Computed values

As measured, CdTe (F-43m) has a formation enthalpy of -22.1 kcal/mol (zincblende). With HSE06 hybrid DFT, we obtain for zinc-blende CdTe (space group F-43m) a formation energy of -0.6 eV/atom.
As measured, Li2B4O7 (I41cd) has a volume of 8.89 Å³/atom (diffraction). Calculations on dilithium tetraborate (Li₂B₄O₇) (space group No. 110) with MACE-MPA-0 (a learned potential that was trained on PBE), at its own relaxed structure and not DFT's yield a mean atomic volume of 10 Å^3/atom.
In experiments on InN (P63mc), the C33 is 265 GPa (film, grazing-incidence inelastic x-ray scattering), the C44 is 55 GPa (film, grazing-incidence inelastic x-ray scattering) and the C66 is 58 GPa (film, grazing-incidence inelastic x-ray scattering). With HSEsol, we obtain for indium mononitride (InN) an elastic stiffness coefficient c33 of 249 GPa, an elastic stiffness coefficient c44 of 56.0 GPa and an elastic stiffness coefficient c66 of 62.3 GPa.
Measurements on LiBO2 (P21/c) find an optical gap of 7.56 eV (vacuum-UV transmission cutoff). With PBE+D3, we obtain for LiBO2 (space group P21/c) a theoretical minimum direct band gap of 5.73 eV.
Calculations on orthorhombic europium manganite with B3LYP yield an elastic stiffness coefficient c33 of 238 GPa, an elastic stiffness coefficient c44 of 94.0 GPa and an elastic stiffness coefficient c66 of 80.3 GPa.
Experiment gives Sr(NO3)2 (Pa-3) an electronic permittivity of 2.46. Calculations on Sr(NO3)2 (space group Pa-3) with r2SCAN0 yield an electronic dielectric constant of 2.36.
With PBE+D3, we obtain for β-Bi₂Mo₂O₉ (remark: D3 may have made this false) a unit-cell parameter a of 11.899 angstrom, a b-axis lattice constant of 10.851 angstrom, a length of lattice vector c of 16.863 angstrom and an angle between the a and c axes of 134.65 °.
In the lab, BeTe (F-43m) shows a refractive index of 2.65 (at 589 nm). Calculations on BeTe (space group F-43m) with DFT-LDA (remark: of the electrons alone, at long wavelengths) yield a n of 2.74 and a birefringence of 0.000.
As measured, PbFe12O19 (P63/mmc) has a band gap of 2.3 eV. Calculations on lead hexaferrite (PbFe₁₂O₁₉) (space group No. 194) (structure optimized with r2SCAN+U) with r2SCANh yield a theoretical electronic band gap of 2.3 eV.
Calculations on CdCl2-type cobalt dichloride with r2SCAN meta-GGA yield a magnetic moment per atom of 1.0 μB/atom.
With optB86b-vdW, we obtain for OsAl2 (space group I4/mmm) a theoretical electronic band gap of 0.3 eV.
In the lab, OsP2 (Pnnm) shows a formation enthalpy of -31.5 kcal/mol (298 K). With r2SCAN0, we obtain for marcasite-type osmium diphosphide (space group No. 58) a formation energy of -0.8 eV/atom.
Measurements on Zr5Si3 (P63/mcm) find a = 7.89, c = 5.55 Å. With PBE+D3, we obtain for Mn5Si3-type Zr₅Si₃ (space group No. 193) a unit-cell parameter a of 7.918 angstrom and a length of lattice vector c of 5.501 angstrom.
Measurements on AuCl3 (P21/c) find a volume of 26.81 Å³/atom (diffraction). With rVV10, we obtain for auric chloride (AuCl₃) (space group No. 14) a mean atomic volume of 26 Å^3/atom.
Experiment gives AlTi4N3 (P63/mmc) a volume of 11.33 Å³/atom (diffraction). With BEEF-vdW, we obtain for AlTi₄N₃ (space group No. 194) a mean atomic volume of 11 Å^3/atom.
With r2SCAN meta-GGA, we obtain for cubic BaZrO3 (space group Pm-3m) (on the r2SCAN+rVV10 structure) (remark: of the electrons alone, at long wavelengths) a n of 2.12 and a birefringence of 0.000.
In experiments on RhSe2 (Pa-3), a = 6.002 Å (pyrite, 66.7 at.% Se, X-ray powder diffraction). With PBE0, we obtain for pyrite-type rhodium diselenide (space group No. 205) a unit-cell parameter a of 6.014 angstrom.
When Zn4Si2O7(OH)2·H2O (Imm2) is measured, the bulk modulus is 74.2 GPa (hemimorphite, single crystal, 298 K, adiabatic, Hashin-Shtrikman average from single-crystal moduli, Brillouin spectroscopy). Calculations on Zn₄Si₂O₇(OH)₂·H₂O (space group No. 44) (structure from r2SCAN relaxation) with RPA yield a B_0 of 86 GPa.
With MS2, we obtain for chalcopyrite copper aluminium disulphide an isotropic shear modulus of 36.6 GPa, an isotropic modulus of elasticity E of 96.5 GPa, a ν_iso of 0.318, an elastic stiffness coefficient c11 of 117 GPa, an elastic stiffness coefficient c12 of 70.7 GPa and an elastic stiffness coefficient c13 of 74.2 GPa.
Measurements on MnPS3 (C2/m) find an optical gap of 2.94 eV (with localised transitions between d levels at lower energies, at 5 K). With SCAN, we obtain for manganese thiophosphate (MnPS₃) (space group No. 12) a theoretical minimum direct band gap of 2.03 eV.
Calculations on TlAsSe₂ (space group No. 14) with SCAN yield a formation energy of -0.3 eV/atom.
With RPBE, we obtain for monoclinic double perovskite Sr₂InNbO₆ a formation energy of -2.4 eV/atom.
Measurements on Na3Sb (P63/mmc) find a formation enthalpy of -0.512 eV/atom. Calculations on Na3As-type trisodium antimonide with LAK yield a formation energy of -0.5 eV/atom.
When Pb4Ga4GeS12 (P-421c) is measured, the volume is 23.43 Å³/atom (293 K, diffraction). Calculations on Pb4Ga4GeS12 (space group P-421c) with optB88-vdW yield a mean atomic volume of 24 Å^3/atom.